DFT results

CoNi2Si6 (Immm), (001) surface, 17.0 Å film
functional: PBEsol
density of states within about 0.2 eV of the Fermi energy: 0.161 states/eV per atom

α-NaS (P$\bar{6}$2m), (10$\bar{1}$0) surface plane, 17.5 Å slab
functional: PBEsol
surface energy: 0.5 J/m²

Si7Ge (Cm)
functional: LDA
cell volume per atom: 20 Å^3/atom

monoclinic CoRuSi$_2$ (P2$_1$), (001) surface plane, 9.1 Å slab
functional: PBEsol
magnetic moment: 0.0 Bohr magnetons per atom

tetragonal O$_3$W (P4/nmm), neutral H in an interstitial position, supercell size: 32 atoms
functional: PBE
largest atomic shift in the host crystal: 0.007 Å

orthorhombic Hf$_3$O$_8$Ti (C222)
functional: HSE06
remark: doubtful: it includes the strain energy of another functional's geometry
ΔE$_{mix}$ vs. I41/amd TiO$_2$ and I41/amd HfO$_2$: 16.65 meV per atom

triclinic Cs$_2$Na$_2$O$_4$Si (P$\bar{1}$)
functional: MACE-MPA-0 (machine-learned potential)
bulk modulus: 31 GPa

monoclinic GeMg$_2$O$_8$SiZn$_2$ (Cm)
functional: HSE06@PBE
calculated E$_{gap}$: 4.7 eV

tetragonal Cd$_2$Li$_2$Pd$_7$Pt$_5$ (I$\bar{4}$2m)
functional: PET-OMat-S (machine-learned potential)
Hill-averaged shear modulus G$_H$: 43.97 GPa
Young's modulus E in the Hill approximation: 120.0 GPa
maximum zone-centre phonon frequency ω$_{max}$ of the modelled cell: 354.0 cm⁻¹
ΔE$_{mix}$ vs. P4/mmm LiPt$_6$Cd and P4/mmm LiPd$_6$Cd: -14.05 meV per atom

rhombohedral CdMnSSe (R3m), (11$\bar{2}$0) surface plane, 7.6 Å slab
functional: PBE
remark: not the ground state
electron work function: 4.4 eV

rhombohedral C$_2$NbTa (R$\bar{3}$m), (010) surface plane, 7.9 Å slab
functional: PBE
density of states within about 0.2 eV of the Fermi energy: 0.475 states/eV per atom

trigonal GeS$_6$SrTe (P312)
functional: SevenNet-0 (machine-learned potential)
cell volume per atom: 26 Å^3/atom

cubic Fe$_2$Lu (Fd$\bar{3}$m), Ta on the Lu site, doped with 25% tantalum
functional: revPBE
density of states within about 0.4 eV of the Fermi energy: 0.733 states/eV per atom
degree of spin polarisation around E$_F$: 1.83 %
net spin magnetic moment per cell: 12.74 Bohr magnetons
maximum site-projected spin moment: 1.845 Bohr magnetons

monoclinic GeNi$_2$Si (P2$_1$), (100) surface plane, 13.7 Å slab
functional: LDA
electron work function: 4.7 eV

NiSi2 (Fm-3m), (110) surface, 13.5 Å film
functional: PBE
average distance from each atom to its closest neighbor: 2.322 Å
vertical distance between the film's topmost and bottommost nuclei: 11.60 Å
minimum atomic pair distance r$_{min}$: 2.271 Å

orthorhombic GeSi (Pmma), (100) surface plane, 11.9-Å-thick slab passivated with hydrogen
functional: PBE
E$_{vac}$ − E$_{VBM}$: 4.5 eV

matlockite PbFCl (P4/nmm), (100) surface, 10.0 Å film
functional: LAK
calculated smallest valence-to-conduction band gap at the same k-point: 4.258 eV
experiment: bulk PbFCl (P4/nmm): optical gap = 4.59 eV (single crystal, transmission edge)

InGaSeTe, neutral Se vacancy in a sheet, 36-atom cell
functional: HSE06@PBE
calculated widest gap in the density of states around E$_F$: 0.932 eV
calculated energy separation between the highest filled and lowest empty states: 0.932 eV

rhombohedral IrRu (R$\bar{3}$m), (11$\bar{2}$0) surface plane, 8.1 Å slab
functional: LDA
density of states within about 0.2 eV of the Fermi energy: 1.411 states/eV per atom

monoclinic In$_4$SSe$_3$ (Cm), free-standing 2D crystal, 2-layer-thick film
functional: r2SCAN+D4
remark: doubtful
CBM depth below vacuum: 4.5 eV

rhombohedral CoRh (R$\bar{3}$m), (11$\bar{2}$0) surface plane, 5.2 Å slab
functional: PBE
density of states within about 0.2 eV of the Fermi energy: 1.278 states/eV per atom
degree of spin polarisation around E$_F$: -36.57 %
maximum site-projected spin moment: 2.068 Bohr magnetons

Pt$_2$S$_2$Se$_3$SnTe, free-standing 2D crystal
functional: HSE06
remark: doubtful
CBM depth below vacuum: 4.0 eV

MgZn4S5 (R3m), (11-20) surface, 7.8 Å film
functional: PBE
average distance from each atom to its closest neighbor: 2.306 Å
vertical distance between the film's topmost and bottommost nuclei: 6.368 Å
minimum atomic pair distance r$_{min}$: 2.261 Å

monoclinic GeN$_2$OSi (Cm)
functional: r2SCAN
calculated E$_{gap}$: 4.0 eV